Simulation summary

Compound	Symmetry	Method	Fraction of the CBM spin texture along a single axis (HSE06) [%]	Conduction-band-edge spin splitting calculated with HSE06 [meV]	Energy gap E$_g$ from the HSE06 hybrid functional with spin–orbit interaction [eV]	Single-axis spin fraction at the valence band edge in HSE06 [%]	VBM spin splitting (HSE06) [meV]	Rashba parameter at the conduction band minimum (HSE06) [eV Å]	experiment
AsKSn	P6$_3$mc	HSE06 with spin-orbit coupling	50	8	0.78	50	56	0.60	optical gap 0.65 eV (from a Tauc plot for an indirect gap, at an unstated temperature, by diffuse reflectance)